Computed values

Task: estimate the r²SCAN result for hexagonal Zr2AlO (No. 194).
Answer: formation energy per atom -1.54 eV atom⁻¹

Q: What does vdW-DF3-opt2 give for YOCl (R-3m)?
A: The formation energy per atom is -3.36 eV atom⁻¹.
Experiment gives YOCl (P4/nmm) a formation enthalpy of -1005 kJ/mol (powder, 298 K, solution calorimetry in 4 N HCl).

Q: What does r2SCAN+rVV10 give for tetragonal In4SiS4 (No. 82)?
A: The formation energy per atom is -0.55 eV atom⁻¹.

Task: estimate the r²SCAN result for monoclinic K2NbO3(OH) (No. 7).
Answer: formation energy per atom -2.27 eV atom⁻¹